{"formula": "ordered GaTe0.25Se0.75", "sg": "P3m1, trigonal", "case": "+1% [0001] uniaxial strain", "xc": "SevenNet-0+D3(BJ) (machine-learned potential)", "remark": "without LO-TO splitting", "ω_max(Γ) [cm-1]": 282}
{"formula": "ordered In0.5Ga0.5S", "sg": "P-3m1, trigonal", "xc": "PET-OMAD-S+D3(BJ) (machine-learned potential)", "remark": "without LO-TO splitting", "ω_max(Γ) [cm-1]": 331}
{"formula": "SnAlSr", "sg": "P6_3/mmc, hexagonal", "case": "at the lattice parameters of SrGaSn", "xc": "r²SCAN", "remark": "without LO-TO splitting", "ω_max(Γ) [cm-1]": 302}
{"formula": "Zr2SnBaO6", "sg": "Amm2, orthorhombic", "xc": "SevenNet-l3i5 (machine-learned potential)", "remark": "without LO-TO splitting", "ω_max(Γ) [cm-1]": 668}
{"formula": "PtZrS4", "case": "ultrathin sheet", "xc": "GFN1-xTB (tight binding)", "remark": "without LO-TO splitting", "ω_max(Γ) [cm-1]": 312}
{"formula": "Ca3BaO", "sg": "Pm-3m", "xc": "PBE+D3", "remark": "without LO-TO splitting", "ω_max(Γ) [cm-1]": 213}
{"formula": "ordered Sc0.75Al0.25N", "sg": "Cmmm, orthorhombic", "case": "+2% [001] uniaxial strain", "xc": "r²SCAN", "remark": "without LO-TO splitting", "ω_max(Γ) [cm-1]": 702}
{"formula": "ordered Mg0.5Zn0.5O", "sg": "P4/mmm, tetragonal", "case": "(001) plane strained biaxially by -0.75%", "xc": "GGA-PBEsol", "remark": "without LO-TO splitting", "ω_max(Γ) [cm-1]": 488}
{"formula": "Ge5Si", "sg": "P3m1", "case": "at 0.5 GPa", "xc": "GFN1-xTB (tight binding)", "remark": "without LO-TO splitting", "ω_max(Γ) [cm-1]": 322}
{"formula": "Al3PAsBi", "sg": "Imm2, orthorhombic", "xc": "LDA", "remark": "without LO-TO splitting", "ω_max(Γ) [cm-1]": 401}
{"formula": "NbZrC2", "sg": "P4/mmm", "xc": "r²SCAN", "remark": "without LO-TO splitting", "ω_max(Γ) [cm-1]": 618}
{"formula": "ZrTaSi2", "sg": "R-3m, rhombohedral", "case": "(0001) plane strained biaxially by -1%", "xc": "MACE-MPA-0 (machine-learned potential)", "remark": "without LO-TO splitting", "ω_max(Γ) [cm-1]": 353}
{"formula": "ordered In0.5Al0.5N", "sg": "P3m1, trigonal", "case": "+1.5% [0001] uniaxial strain", "xc": "GGA-PBEsol", "remark": "without LO-TO splitting", "ω_max(Γ) [cm-1]": 692}
{"formula": "PbSiGe2", "sg": "P3m1, trigonal", "case": "at the lattice parameters of SnSiGe2", "xc": "GGA-PBE", "remark": "without LO-TO splitting", "ω_max(Γ) [cm-1]": 374}
{"formula": "SnTiCaSrO6", "sg": "Pmm2, orthorhombic", "xc": "rigid-ion Morse (force field)", "remark": "doubtful; without LO-TO splitting", "ω_max(Γ) [cm-1]": 824}
{"formula": "wurtzite InN", "case": "(11-20) plane strained biaxially by -2.4%", "experiment": "InN (F-43m): highest zone-centre phonon 457 cm⁻¹ (film, Raman scattering)", "xc": "GFN1-xTB (tight binding)", "remark": "without LO-TO splitting", "ω_max(Γ) [cm-1]": 444}
{"formula": "CaF2-type CoSi2", "case": "at 15 GPa", "xc": "PET-OMat-S (machine-learned potential)", "remark": "without LO-TO splitting", "ω_max(Γ) [cm-1]": 381}
{"formula": "Ti3SrO6", "sg": "P4/mmm, tetragonal", "xc": "MACE-MPA-0 (machine-learned potential)", "remark": "without LO-TO splitting", "ω_max(Γ) [cm-1]": 722}
{"formula": "InSc2N3", "sg": "Immm, orthorhombic", "case": "(001) plane strained biaxially by +1.2%", "xc": "GGA-PBEsol", "remark": "without LO-TO splitting", "ω_max(Γ) [cm-1]": 541}
{"formula": "CdI2", "case": "ultrathin sheet, biaxial strain ε∥ = +2.25%", "xc": "PET-OMat-S (machine-learned potential)", "remark": "without LO-TO splitting", "ω_max(Γ) [cm-1]": 130}
{"formula": "ordered Hf0.25Zr0.75S2", "sg": "Pmmm, orthorhombic", "xc": "GGA-PBEsol", "remark": "without LO-TO splitting", "ω_max(Γ) [cm-1]": 337}
{"formula": "MnMgO2", "sg": "P3m1, trigonal", "xc": "GGA-PBEsol", "remark": "not the ground state; without LO-TO splitting", "ω_max(Γ) [cm-1]": 501}
{"formula": "ordered Mg0.5Zn0.5Se", "sg": "P3m1, trigonal", "case": "ε_biax = +1.6% in the (0001) plane, all other strains zero", "xc": "vdW-DF-cx", "remark": "without LO-TO splitting", "ω_max(Γ) [cm-1]": 286}
{"formula": "Co2Cu", "sg": "I4/mcm", "xc": "MEAM (force field)", "remark": "without LO-TO splitting", "ω_max(Γ) [cm-1]": 361}